PrB6 [Pm-3m]; DFT (PBE); volume per atom: 10.2 A^3/atom; vs observed: volume 10.00 Å³/atom (diffraction)
PbB4O7 [Pmn21]; MS2; lattice constant a: 10.833 angstrom; cell length b: 4.446 angstrom; c: 4.235 angstrom; vs observed: a = 10.86, b = 4.463, c = 4.251 Å (293 K, diffraction, on the paper's own axes)
MgCs2Ge3Se8 [P212121]; DFT (PBE); volume per atom: 35.0 A^3/atom; vs observed: volume 30.95 Å³/atom (293 K, diffraction)
LiI [Fm-3m]; HSE06, corrected for spin-orbit coupling; calculated energy gap: 4.93 eV; vs observed: optical gap 5.94 eV (lowest exciton peak)
Co3CeB2 [P6/mmm]; HSE06+D3; lattice constant a: 5.127 angstrom; c: 2.861 angstrom; vs observed: a = 5.057 Å (298 K)
6H-perovskite MgBa3Sb2O9; r²SCAN+rVV10; calculated minimum direct band gap: 3.85 eV
Pb2Nb2O15Se4 [C2/c]; r²SCANh; lattice constant a: 26.614 angstrom; cell length b: 7.054 angstrom; c: 7.690 angstrom; β: 94.44 °
NaCl-type CeN; BEEF-vdW, with its ensemble's spread; heat of formation: -1.44 eV atom⁻¹; vs observed: formation enthalpy -78.2 kcal/mol (298 K)
WTe2 [Pmn21]; revTPSS (remark: the same as without the splitting, since it is a metal in revTPSS); highest zone-center phonon frequency with LO-TO splitting: 240 cm^-1
A15 IrNb3; vdW-DF2; magnetic moment: 0.00 μB per atom
B1 CaSe; DFT (PBEsol) (remark: of the electrons alone, at long wavelengths); RI: 2.42; linear birefringence: 0.000; vs observed: refractive index 2.274 (B1, at 589 nm)
rock-salt SrSe [Fm-3m]; HSE06+D3; bulk modulus K: 49 GPa; vs observed: bulk modulus 43 GPa (NaCl type, mean cation polyhedral modulus, equals crystal's by symmetry)